DFT results

HSE06 predicts that the (110) zinc-blende CuCl surface in F-43m, cubic (thickness t = 11.2 Å) has a valence band maximum below the vacuum level of 6.57 eV. GGA-PBEsol gives the (11-20) surface of ScAlO3 in R3m (6.4 Å film) a valence band maximum below the vacuum level of 5.71 eV. r2SCAN+D3(BJ) predicts that a 2D sheet of LuOBiS2 in P4/nmm, tetragonal (2L) has a valence band maximum below the vacuum level of 4.90 eV. LDA gives a 2D sheet of WSSe in P-3m1, trigonal (2L) a valence band maximum below the vacuum level of 4.46 eV. GGA-PBEsol predicts that the (11-20) 2H-NbLiS2 surface (thickness t = 6.7 Å) has a valence band maximum below the vacuum level of 4.02 eV. GGA-PBE gives the (100) LaSbTe surface in P4/nmm, tetragonal (thickness t = 8.7 Å) a valence band maximum below the vacuum level of 4.16 eV. PBE+D3(BJ) predicts that the (11-20) Al4AsSb3 surface in R3m, rhombohedral (thickness t = 8.5 Å) has a valence band maximum below the vacuum level of 4.97 eV. GGA-PBEsol gives a (11-20)-oriented slab of GaInNAs (thickness ≈ 7 Å, indices referred to the ordered cell, Sb substituted for the outermost As) a valence band maximum below the vacuum level of 4.41 eV. GGA-PBE gives the (010) SiGe surface in Ama2, orthorhombic (film thickness: 5.5 Å, termination: H) a valence band maximum below the vacuum level of 5.23 eV. GGA-PBEsol predicts that the (11-20) ZnSnSeTe surface in R3m, rhombohedral (thickness t = 8.1 Å) has a valence band maximum below the vacuum level of 4.74 eV. GGA-PBEsol gives the (0001) ilmenite SnCdO3 surface in R-3, rhombohedral (thickness t = 5.0 Å) a valence band maximum below the vacuum level of 6.12 eV. GGA-PBE gives the (100) CdBaPF surface in P4/nmm, tetragonal (thickness t = 6.6 Å) a valence band maximum below the vacuum level of 3.74 eV. LDA predicts that the (110) rock-salt AgI surface (thickness t = 6.3 Å) has a valence band maximum below the vacuum level of 5.06 eV. PBEsol+D3(BJ) predicts that the (010) surface of Na3AlGeSe in Ima2 (20.6 Å film) has a valence band maximum below the vacuum level of 2.14 eV. Experiment gives BiSeI (Pnma) an ionisation energy of 6.3 eV (approximate; BiOI contamination observed on sample surface). HSEsol predicts that the (010) BiSeI surface in Pnma, orthorhombic (thickness t = 8.4 Å) has a valence band maximum below the vacuum level of 6.38 eV. WC gives the (100) tetragonal HfO2 surface (thickness t = 14.4 Å) a valence band maximum below the vacuum level of 5.74 eV. GGA-PBEsol gives the (010) surface of Ga3AlN3P in Cm (8.3 Å film) a valence band maximum below the vacuum level of 5.11 eV. PBE0@PBE predicts that the (11-20) Al3GaN4 surface in P3m1, trigonal (thickness t = 4.7 Å) has a valence band maximum below the vacuum level of 6.66 eV. MS2 predicts that the (11-20) AlGaNP surface in R3m, rhombohedral (thickness t = 7.1 Å) has a valence band maximum below the vacuum level of 5.65 eV. WC gives the (11-20) Al3SbAs2 surface in P3m1, trigonal (thickness t = 4.2 Å) a valence band maximum below the vacuum level of 5.36 eV. HSEsol gives a 2D sheet of CrSiTe3 a valence band maximum below the vacuum level of 5.46 eV. HSE06@PBE predicts that the (100) surface of rutile MgF2 in P42/mnm (11.7 Å film) has a valence band maximum below the vacuum level of 11.36 eV. HSE06@PBE predicts that the (010) surface of Li4AlTaO6 in Amm2 (5.2 Å film) has a valence band maximum below the vacuum level of 6.42 eV. Experiment gives CuI (F-43m) an ionisation energy of 6 eV (photoemission threshold). GGA-PBEsol predicts that the (10-10) wurtzite CuI surface in P63mc, hexagonal (thickness t = 14.5 Å) has a valence band maximum below the vacuum level of 4.64 eV. r²SCAN gives the (100) surface of WTiO4 in Imm2 (8.0 Å film) a valence band maximum below the vacuum level of 3.45 eV. r2SCAN+rVV10 predicts that a sheet of Sn2SSe in P21/m (1 layer) has a valence band maximum below the vacuum level of 4.55 eV. As measured, the (110) surface of CdTe (F-43m) has an ionisation energy of 5.8 eV ((110) face). HSE06 gives the (110) cubic CdTe surface in F-43m, cubic (thickness t = 6.8 Å) a valence band maximum below the vacuum level of 5.68 eV. LDA gives a 2D sheet of Sb4S3Te3 in Cm, monoclinic (2L) a valence band maximum below the vacuum level of 5.12 eV. LDA predicts that the (11-20) LiNa3S4 surface in P-6m2, hexagonal (thickness t = 8.6 Å) has a valence band maximum below the vacuum level of 4.18 eV. GGA-PBEsol gives the (110) GeSiO4 surface in C2221, orthorhombic (thickness t = 15.0 Å) a valence band maximum below the vacuum level of 8.29 eV. HSEsol gives a (100) film of HfTiO4 (about 12 Å thick (on the ordered crystal's own axes), with Se for the outermost O) a valence band maximum below the vacuum level of 6.54 eV. HSE06 gives a 2D sheet of WMo3S4Se4 in R3m, rhombohedral (1 ML) (remark: doubtful) a valence band maximum below the vacuum level of 5.59 eV.